First-principles data

| Compound | Space group | Case | Functional | Remark | Result | experimental value |
|---|---|---|---|---|---|---|
| AuIn | P4/mmm | - | GGA-PBE | - | computed energy gap 0.00 eV | AuIn (phase not stated): band gap 0 eV (a metal, no gap) |
| HfMnCoNi intermetallic | F-43m | - | PW91 | - | density of electronic states g(E) within roughly 0.4 eV on either side of the Fermi level 0.852 states/eV per atom; degree of spin polarisation around E_F -16.04 %; largest atomic spin magnetic moment 3.199 μB | - |
| manganese diboride (MnB2) | P6/mmm | neutral interstitial hydrogen, cell size N_atoms = 24 | GGA-PBEsol | - | displacement d_max of the most displaced host atom 0.078 Å | - |
| LaYRh6B2 | P4/mmm | Ir substituting for Rh (site 3 of 3), 16.7% Ir | GGA-PBE | doubtful | density of electronic states g(E) within roughly 0.4 eV on either side of the Fermi level 0.544 states/eV per atom | - |
| cubic strontium disilicide(001) surface | - | 9.7 Å thin film | LDA | - | computed energy gap 0.00 eV | bulk SrSi2 (P4332): band gap 0.04 eV (polycrystal, electrical transport) |
| In3P2Sb | P3m1 | neutral antimony-on-phosphorus antisite (site 2 of 2), cell size N_atoms = 24 | GGA-PBEsol | - | computed E_LUMO − E_HOMO 0.000 eV | - |
| Cd2Zn2PbGeO8 | Pmm2 | - | PBEsol+U | doubtful: the gap is so narrow that the bands may be crossed or inverted | computed energy gap 0.12 eV | - |
| In3Al2P4Sb(010) surface | Cm | 8.2 Å thin film | SCAN | - | VBM depth below vacuum 5.49 eV | - |
| pyrite-type rhodium ditelluride | - | neutral rhodium monovacancy, cell size N_atoms = 24 | GGA-PBEsol | - | density of electronic states g(E) within roughly 0.4 eV on either side of the Fermi level 0.513 states/eV per atom | - |
| beta-bismuth tetratitanate | - | neutral titanium self-interstitial, cell size N_atoms = 34 | GGA-PBE | doubtful: the moment doesn't fit the electron count, so bands are partly filled on this k-mesh | net spin magnetization integrated over the cell 1.455 μB; largest atomic spin magnetic moment 0.268 μB | - |
| Al2SeS | P63mc | sheet, 2 layers | optB88-vdW | - | effective mass of electrons 0.51 m0 | - |
| VCo2Al | Fm-3m | - | r²SCAN | - | density of electronic states g(E) within roughly 0.2 eV on either side of the Fermi level 0.311 states/eV per atom; avg. Fermi velocity v_F 3.182 10⁵ m/s; degree of spin polarisation around E_F 98.12 %; largest atomic spin magnetic moment 1.101 μB | ordered moment 0.92 μB (for Co) |